First-principles data

We ran DFT (PBE) on AuCuSn2 [P-3m1, #164] and found that its mean density of states in a window of roughly ±0.2 eV centred on E_F is 0.341 states/eV per atom, its average electron speed at the Fermi level is 11.06 10⁵ m/s, its VRH shear modulus G is 26.43 GPa, its E_VRH is 71.08 GPa, its elastic stiffness constant C11 is 101.8 GPa and its elastic stiffness constant C12 is 67.78 GPa.
We ran PBE+D3(BJ) on a zinc substitutional on indium (Zn_In) (site 3 of 4) in ordered InSe0.5S0.5 [P3m1, #156] (on 1 of 16 sublattice sites) and found that its a-axis lattice constant is 3.963 angstrom, its c-axis lattice parameter is 15.99 angstrom, its average bond length at the dopant site (4 nearest neighbors) is 2.512 angstrom and its change in average atomic volume is -1.935 %.
We ran PET-MAD-S 1.6 (machine-learned potential) on a neutral titanium vacancy (V_Ti) (next to 6 Ge and 4 Si) in TiGeSi [F222, #22] (36-atom host supercell, chemical potentials taken from the elemental phases) and found that its energy of formation is 3.54 eV.
We ran DFT (PBE) on CoNiSi2 [P21, #4] and found that its shortest nearest-neighbor distance is 2.319 angstrom.
When SrHg [Pm-3m, #221] is calculated with r2SCAN meta-GGA, the mean density of states in a window of roughly ±0.4 eV centred on E_F is 0.651 states/eV per atom.
When NaZn2Ga2 [I4/mmm] is calculated with DFT-LDA, the formation energy is -0.05 eV/atom.
When IrRu2Fe6Ni3 [Cmmm, #65] is calculated with r2SCAN meta-GGA (remark: doubtful: it includes the strain energy of another functional's geometry), the mixing energy relative to RuFe2Ni and IrFe2Ni in the P4/mmm structure is 5.949 meV/atom.
When the InGaPSb(11-20) surface [P3m1, #156] (4.2 Å thin film) is calculated with DFT (PBEsol), the computed min. direct gap is 1.424 eV.
When Sc2TaNbO8 [P2] is calculated with r2SCAN meta-GGA, the electron band mass is 2.08 m_e.
When W2MoVS8 [Pmm2, #25] is calculated with DFT-LDA, the mean density of states in a window of roughly ±0.4 eV centred on E_F is 0.237 states/eV per atom.
When V2Mn [P-3m1, #164] is calculated with DFT (PBE), the average volume per atom is 12.4 Å3/atom.
We ran r2SCAN+rVV10 on a two-dimensional (2D) nanosheet of BN [P-6m2, #187] (layer number N = 1) and found that its CBM depth below vacuum is 0.86 eV. As measured, BN (cubic, F-43m) has an electron affinity of -0.3 eV.
When TiSiC2 [P3m1, #156] is calculated with DFT (PBE), the computed largest energy gap near the Fermi level is 0.741 eV and the computed E_gap (HOMO-LUMO) is 0.741 eV.
When a neutral germanium vacancy (V_Ge) (site 2 of 2) in GeSi2N4 [Pm, #6] (supercell of 28 atoms) is calculated with RPBE, the net spin magnetisation per cell is 4 Bohr magnetons and the largest local magnetic moment (spin contribution) is 0.859 Bohr magnetons.
When the (100) surface of CuGaS2 [Pmn21] (3.8 Å film) is calculated with PW91, the computed band-gap energy is 1.33 eV. In experiments on bulk CuGaS2 (chalcopyrite, I-42d), the band gap is 2.4 eV.
When VPtNi [Imm2, #44] is calculated with DFT (PBE), the mean density of states in a window of roughly ±0.2 eV centred on E_F is 0.836 states/eV per atom and the average electron speed at the Fermi level is 3.473 10⁵ m/s.
We ran DFT (PBEsol) on HfSnW2O10 [Pm, #6] and found that its formation energy is -2.25 eV/atom.
When the (11-20) surface of CsNaF2 [R-3m] (9.5 Å film) is calculated with r2SCAN meta-GGA, the computed min. direct gap is 5.285 eV.
When HfSiC2 [P3m1, #156] is calculated with DFT (PBE), the lowest zone-center optical phonon frequency (negative if imaginary) is 31.32 1/cm.
We ran MACE-MPA-0 (machine-learned potential) on a neutral phosphorus vacancy (V_P) (site 4 of 5) in ordered Ga0.4Al0.6P [Cm, #8] (30-atom host supercell, chemical potentials taken from the elemental phases) and found that its energy of formation is 3.16 eV.
When rutile SnO2 [P42/mnm, #136] is calculated with PBE+D3(BJ), the computed min. direct gap is 0.725 eV. As measured, SnO2 (P42/mnm) has a band gap of 3.6 eV (n-type).
We ran RPBE+D3(BJ) on the (111) surface of vacancy-ordered double perovskite Cs2PbCl6 [Fm-3m] (18.8 Å film) and found that its computed min. direct gap is 1.554 eV.
When the (100) surface of TiMo3CN [Imm2] (8.5 Å film) is calculated with DFT (PBE), the surface energy σ is 2.08 J m⁻².
We ran DFT-LDA on the ordered Cd0.2Zn0.8S(100) surface [I-4m2, #119] (7.8 Å thin film) and found that its ionization energy is 6.19 eV.
We ran r2SCAN meta-GGA on a neutral indium vacancy (V_In) in inverse perovskite La3InN (40-atom host supercell, chemical potentials taken from the elemental phases) and found that its energy of formation is 3.83 eV.
When ordered Sn0.5Si0.5O2 [P21, #4] is calculated with DFT (PBEsol), the a-axis lattice constant is 5.328 angstrom, the cell parameter along the b axis is 4.237 angstrom and the c-axis lattice parameter is 7.807 angstrom.
We ran DFT (PBEsol) on the ordered In0.4Ga0.6P(11-20) surface [R3m, #160] (5.9 Å thin film) and found that its ionization energy is 5.33 eV.
We ran DFT (PBE) on a (0001) film of Fe3Co2 (about 8 Å thick ({111} on the underlying cubic axes), with Pd for the outermost Co) and found that its computed band-gap energy is 0.00 eV.
When the orthorhombic MoGe2(100) surface (9.5 Å thin film) is calculated with DFT (PBE), the mean density of states in a window of roughly ±0.2 eV centred on E_F is 0.566 states/eV per atom.
When a (110) film of PtNiZn2 (about 9 Å thick ({101} on the underlying tetragonal axes), with Co for the outermost Ni) is calculated with RPBE (remark: doubtful), the magnetization M is 0.21 μB/atom.
We ran r2SCAN meta-GGA on a sheet of Bi3Sb3Se3Te5S and found that its computed band-gap energy is 1.03 eV.
When tetragonal LaOCl [P4/nmm, #129] is calculated with PBE+D3(BJ), the computed min. direct gap is 4.158 eV.